Simulation summary

## PtAu [R-3m], neutral Au vacancy
r²SCAN results
change of the net moment by a vacancy: 0.00 μB

## monoclinic Zn2WO4 [No. 15]
r2SCAN+U results
static dielectric constant: 19.6

## rhombohedral Zr3O2 (11-23) surface [No. 167]
GGA-PBEsol results
work function: 3.43 eV

## inverse perovskite Sc3InN
GGA-PBEsol results
density: 5.09 g/cm³
energy above competing phases: -138 meV/atom
states at Fermi level: 0.46 per eV per atom

## PtAs2 [Pa-3], (210) surface
r²SCAN results
remark: may be polar
surface energy: 1.52 J/m²

## orthorhombic BiAsSe3 [No. 62]
the study of doping limits (r2SCAN+rVV10, against HSE06's band edges) results
n-type doping limit below the conduction-band bottom: 0.543 eV
p-type doping limit above the valence-band top: 0.33 eV

## ZnGa2SnAs4 [I-42m]
r2SCAN+rVV10 results
shear modulus: 41 GPa
Young's modulus: 103 GPa

## hexagonal TiCo6P4 [No. 187]
r²SCAN results
shear modulus: 106 GPa
Young's modulus: 276 GPa

## KCrV2O7 [P2/c], (100) surface
r2SCAN+U results
adsorption energy of H2O on a metal or metalloid ion: -0.71 eV
adsorption energy of NH3 on a metal or metalloid ion: -0.52 eV
adsorption energy of H2O on a metal or metalloid ion less that of NH3: -0.19 eV

## α-cadmium sulfate
a hybrid's calculation of manganese's light (HSE06 ΔSCF on r2SCAN+U's structure, scaled to measurement) results
energy of Mn²⁺'s emission: 2.254 eV

## cubic ZnBe3Te4 [No. 215]
r²SCAN results
shear modulus: 37 GPa
Young's modulus: 90 GPa

## orthorhombic La7Pb3O2 [No. 65]
r²SCAN results
computed band gap: 0.00 eV

## tetragonal Ag2MgGeSe4 [No. 82]
r2SCAN+rVV10 results
density: 5.13 g/cm³
energy above competing phases: 29 meV/atom
cohesive energy: 3.40 eV/atom

## orthorhombic CaBiCrO5 [No. 61]
r²SCAN results
density: 5.42 g/cm³
energy above competing phases: 18 meV/atom
cohesive energy: 4.94 eV/atom

## cubic NaW2O6 [No. 225]
r²SCAN results
density: 7.18 g/cm³
energy above competing phases: 2 meV/atom
cohesive energy: 6.12 eV/atom
states at Fermi level: 0.15 per eV per atom

## HfGeO4 [I41/amd]
HSE06 results
computed least direct gap: 6.29 eV
computed band gap with spin-orbit coupling: 6.29 eV
density: 7.51 g/cm³
energy above competing phases: 10 meV/atom

## Cd5Te4Se [P3m1], interstitial Al
r2SCAN+rVV10 results
remark: with one Cd atom pushed out of its site, may include the filling of a band, with the framework broken
binding energy of one added Al atom: -1.71 eV

## NbWO5 [P-1]
r2SCAN+U results
bulk modulus: 116 GPa

## hexagonal Laves phase MgIr2
r²SCAN results
energy of the cheapest swap of two unlike atoms: 2.35 eV

## GdGaF6 [R-3]
r²SCAN results
remark: the magnetic order is undecided
net magnetic moment: 0.88 μB per atom

## monoclinic CoGa15Bi8P8 [No. 5]
r2SCAN+rVV10 results
shear modulus: 33 GPa
Young's modulus: 85 GPa

## InAlP2 [P-4m2], (001) surface
r²SCAN results
surface energy: 1.13 J/m²

## triclinic Sr3Ga2O6 [No. 1]
HSE06 results
computed least direct gap: 4.52 eV

## monoclinic K2Ni(NO3)4 [No. 9]
r2SCAN+rVV10 results
shear modulus: 9 GPa
Young's modulus: 25 GPa

## Ag8ZnIn24P16Te16 [Cm], no spin
r2SCAN+rVV10 results
density: 5.49 g/cm³
cohesive energy: 3.17 eV/atom

## orthorhombic NaScP2S6 (100) surface [No. 43]
r²SCAN results
remark: perhaps lowered by a distortion
surface energy: 0.28 J/m²

## orthorhombic Pr2PtO4 [No. 64], neutral O vacancy
r²SCAN results
remark: 4f moments left out
change of the net moment by a vacancy: 0.00 μB

## rhombohedral La2MgMnO6 [No. 148]
r²SCAN results
remark: the magnetic order is undecided
net magnetic moment: 0.00 μB per atom

## monoclinic CuAlTeSe (010) surface [No. 9]
r²SCAN results
semilocal electron affinity: 3.72 eV
semilocal ionisation energy: 5.23 eV

## orthorhombic TbSeBr [No. 59]
G0W0@r2SCAN results
remark: 4f levels left out
computed band gap by G0W0: 4.03 eV

## rhombohedral Al2S3 (aluminum sulfide) [No. 166]
HSE06 results
computed least direct gap: 2.72 eV
experiment: Al2S3 (α, P61): band gap 4.1 eV (300 K)

## orthorhombic RbCu2VS4 [No. 40]
r²SCAN results
electronic permittivity by r2SCAN: 5.40